First-principles data

Compound, Symmetry, Case, lab value, Functional, Remark, Computed min. direct gap [eV]
(100) ordered Mg0.2Hg0.8Te surface, I-4m2, film 4.6 angstroms in thickness, -, DFT-PBEsol, -, 1.339
CeZrO2S2, R3m, -, -, PBE+D3(BJ), -, 1.141
PtPBr, P3m1, "2D sheet, 1-layer slab", -, PBE+D3(BJ), -, 2.118
(110) chalcopyrite copper aluminum diselenide surface, I-42d, film 10.0 angstroms in thickness, "bulk CuAlSe2 (chalcopyrite, I-42d): band gap = 2.67 eV", r2SCAN0, -, 3.367
(110) CsCl-type cesium auride surface, Pm-3m, film 6.2 angstroms in thickness, -, HSE06@PBE, -, 2.223
In3PAs2, Imm2, -, "In3PAs2 (alloy, F-43m): band gap = 0.7 eV (0 K, transmission edge and photoluminescence)", TPSS, doubtful: the gap is so narrow that the bands may be crossed or inverted, 0.134
InGaN2, P3m1, "(11-20) surface, 10.1 Å film", "In0.5Ga0.5N (alloy, wurtzite, P63mc): band gap = 1.75 eV (film, 295 K, optical absorption)", HSE06@PBE, -, 1.635
B3 beryllium telluride, -, -, smallest direct gap = 4.2 eV, HSE06@PBE, -, 4.435